We ran PET-OMat-S (machine-learned potential) on AsClFe2 (P-6m2, #187) (remark: without LO-TO splitting) and found that its ω_max(Γ) is 248 cm^-1.
We ran GGA-PBEsol on Al2As2BiIn (P3m1, #156) (remark: without LO-TO splitting) and found that its ω_max(Γ) is 328 cm^-1.
When BiSbSeTe2 (R3m, #160) is calculated with PET-OMAD-S+D3(BJ) (machine-learned potential) (remark: without LO-TO splitting), the ω_max(Γ) is 171 cm^-1.
We ran GGA-PBEsol on AlBN2 (R3m) (+1% uniaxial strain along [0001]) (remark: without LO-TO splitting) and found that its ω_max(Γ) is 1002 cm^-1.
When AgCoGe4Ni2 (Pm, #6) is calculated with MACE-MPA-0 (machine-learned potential) (remark: without LO-TO splitting), the ω_max(Γ) is 256 cm^-1.
We ran GGA-PBEsol on FeSi-type ruthenium monosilicide (remark: without LO-TO splitting) and found that its ω_max(Γ) is 445 cm^-1.
When Ag2AlCo (P4/mmm, #123) (at 2 GPa) is calculated with EAM (force field) (remark: without LO-TO splitting), the ω_max(Γ) is 295 cm^-1.
When zirconium germanate (Cmmm, #65) is calculated with DFT-LDA (remark: without LO-TO splitting), the ω_max(Γ) is 801 cm^-1. In the lab, ZrGeO4 (I41/a) shows a highest zone-centre phonon of 802 cm⁻¹ (powder, Raman spectroscopy).
We ran DFT-LDA on CdSn3Te4 (P-43m, #215) (remark: without LO-TO splitting) and found that its ω_max(Γ) is 136 cm^-1.
We ran SevenNet-l3i5 (machine-learned potential) on AgCrTe2 (R3m) (+2% biaxial strain in the (0001) plane) (remark: without LO-TO splitting) and found that its ω_max(Γ) is 189 cm^-1.
We ran MACE-MPA-0 (machine-learned potential) on iridium monosilicide (F-43m, #216) (at 12 GPa) (remark: without LO-TO splitting) and found that its ω_max(Γ) is 429 cm^-1.
When In5AlAs6 (Cm) is calculated with MACE-MPA-0 (machine-learned potential) (remark: without LO-TO splitting), the ω_max(Γ) is 323 cm^-1.